First-principles data

Ni$_{5}$Cu$_{7}$ (P3m1)
functional: MACE-MPA-0 (machine-learned potential)
remark: without LO-TO splitting
highest Γ-point phonon frequency: 267 cm-1

Pt$_{3}$Cu$_{2}$ (R$\bar{3}$m)
functional: EAM (force field)
elastic modulus C$_{44}$: 48.18 GPa
ν (Hill average): 0.365
aggregate compressional wave velocity V$_{P}$: 3.848 km/s
transverse wave speed c$_{T}$ in a polycrystalline solid: 1.774 km/s
Debye temperature from elastic constants: 248.6 K

Re$_{4}$Fe$_{2}$PtNi$_{3}$ (P4mm)
functional: r2SCAN
formation enthalpy: 0.1 eV/atom

In$_{2}$AgAu$_{3}$Sn$_{3}$ (P3m1), [11$\bar{2}$0]–[0001] shear strain: +2.25%
functional: r2SCAN
mean NN distance: 2.806 Å
smallest first-neighbour distance of indium: 2.762 Å
d$_{max}$ from In to its first coordination shell: 2.921 Å

MgRuCuZn (Pmmm), (001) in-plane biaxial strain of +2.4%
functional: r2SCAN
near-Fermi-level density of states (DOS, window half-width ≈ 0.2 eV): 0.435 states/eV per atom
⟨v$_{F}$⟩: 4.361 10⁵ m/s
E$_{strain}$: 11.55 meV per atom
average in-plane normal stress (+ tensile, − compressive): 5.336 GPa

Pb$_{4}$Mg$_{2}$Se$_{5}$Te (P$\bar{3}$m1)
functional: HSE06
effective mass of electrons: 0.25 m_e

SnPbSeTe (P4/nmm)
functional: rev-vdW-DF2
a-axis lattice constant: 4.426 Å
cell parameter along the c axis: 12.56 Å
calculated density: 7.185 g/cm^3
mean NN distance: 3.041 Å
smallest first-neighbour distance of lead: 3.129 Å
d$_{max}$ from Pb to its first coordination shell: 3.210 Å

hexagonal WSi2 (P6222), +2% uniaxial strain along [0001], other dimensions held
functional: PBEsol
absorption edge at α = 10 μm⁻¹: 1.178 eV
589 nm reflectivity: 54.41 %
index of refraction at 589 nm: 4.988
imaginary refractive index (589 nm): 2.812
index of refraction at 193 nm: 2.195
imaginary refractive index (193 nm): 3.677
expt.: unstrained WSi2 (C11b, I4/mmm): refractive index = 1.073 (single crystal, at 193.7 nm, along c, reflectivity and ellipsometry)

MnRuGe (P6$_{3}$/mmc)
functional: LDA
remark: doubtful: the cell is unstable against strain in DFT
elastic modulus C$_{11}$: 241.3 GPa
elastic modulus C$_{12}$: 362.7 GPa
elastic modulus C$_{13}$: 103.9 GPa
elastic modulus C$_{33}$: 415.8 GPa
elastic modulus C$_{44}$: 20.65 GPa

Ag$_{3}$CuBr$_{8}$ (R$\bar{3}$m), P = 4 GPa
functional: HSE06
calculated band gap E$_{g}$: 0.0 eV

orthorhombic MgSiN2 (Pna21)
functional: HSE06
calculated direct gap E$_{g}$,dir: 6.044 eV
hole effective mass (harmonic mean over directions): 1.324 m_e
expt.: MgSiN2 (Pna21): smallest direct gap = 6.35 eV (film, optical transmittance)

AgGaS2 (R-3m)
functional: PBEsol+D3
calculated band gap E$_{g}$: 0.9 eV
expt.: AgGaS2 (chalcopyrite, I-42d): band gap = 2.6 eV (direct, approximate)

Al2SiO5 (Pnnm)
functional: optPBE-vdW
remark: doubtful: the differences between the cells may be largely numerical noise or rounding
effective mass of electrons: 0.47 m_e

BaSbAs (P2$_{1}$/m)
functional: TPSS
remark: doubtful
near-Fermi-level density of states (DOS, window half-width ≈ 0.2 eV): 0.318 states/eV per atom

MgCd2Zn4Te7 (R3m), at 1 GPa
functional: HSE06
calculated direct gap E$_{g}$,dir: 1.852 eV

rosiaite-type lead metaantimonate, (0001) in-plane biaxial strain of -3%
functional: MACE-MPA-0 (machine-learned potential)
E$_{strain}$: 22.07 meV per atom
average in-plane normal stress (+ tensile, − compressive): -7.868 GPa